First-principles data

KSbI₄ (C2/m), +0.75% biaxial strain in the (100) plane by r2SCAN+D3(BJ) → strain energy Es 0.305 meV atom⁻¹, mean in-plane stress (negative in compression) 0.166 GPa
Ti₅Ta (P6̄2m) by r2SCAN+rVV10 → N(E) within ~0.2 eV of EF 1.326 states/eV per atom
ilmenite-type LiNbO3 (R-3), +2.25% uniaxial strain along [1-100] by hybrid DFT (HSE06) (remark: doubtful) → electron band mass 2.18 m_e
InPS₂ (R3̄m) by DFT (r2SCAN) → enthalpy of formation -0.03 eV per atom
WC-type ZrSe (P-6m2) by GFN1-xTB (tight binding) → B0 50 GPa
Cd₂Zn₅Te₇ (R3m), -0.5% biaxial strain in the (0001) plane by bond-order (force field) → strain energy Es 0.338 meV atom⁻¹, mean in-plane stress (negative in compression) -0.381 GPa
MnIn₁₂ (Im3̄) by SevenNet-l3i5 (machine-learned potential) → cell volume per atom 25.6 Å³/atom
Co2CrS4 (I-42m) by hybrid DFT (HSE06) (remark: doubtful) → net spin moment 0.57 Bohr magnetons per atom
KTiF₂Cl₂ (P4/mmm) by DFT (r2SCAN) → enthalpy of formation -2.81 eV per atom
BeAs₂ (C2/c), +0.8% biaxial strain in the (001) plane by hybrid DFT (HSE06) → maximum distance from As to its first-shell neighbors 2.437 Å, out-of-plane strain normal to (001) -0.571 %
B2 RhAl (Pm-3m), +0.75% biaxial strain in the (001) plane by DFT (LDA) → N(E) within ~0.2 eV of EF 0.333 states/eV per atom, Fermi velocity averaged over the Fermi surface 5.021 10⁵ m/s
Co₄CuIn₃ (P4/mmm) by OFR2 (remark: doubtful: it includes the strain energy of another functional's geometry) → enthalpy of formation 0.19 eV per atom
PbSi₇C₃Ge₅ (R3m) by DFT (r2SCAN) → lattice parameter a 3.704 Å, length of lattice vector c 73.11 Å, mass density 4.606 g/cm3, average nearest-neighbour interatomic distance 2.143 Å, minimum first-shell distance around Si 1.867 Å, maximum distance from Si to its first-shell neighbors 2.380 Å
HfRu₄Zn₂Ge (P4/mmm) by MACE-MPA-0 (machine-learned potential) → B0 188 GPa
rock-salt HgTe (Fm3̄m), at 1 GPa by hybrid DFT (HSE06) → cell volume per atom 27.5 Å³/atom; vs observed: HgTe (F-43m) at ambient pressure: volume 33.50 Å³/atom (diffraction)
ordered Hf₀.₅Ti₀.₅AuCuIn (I4̄) by BLYP (remark: doubtful: it includes the strain energy of another functional's geometry) → enthalpy of formation -0.06 eV per atom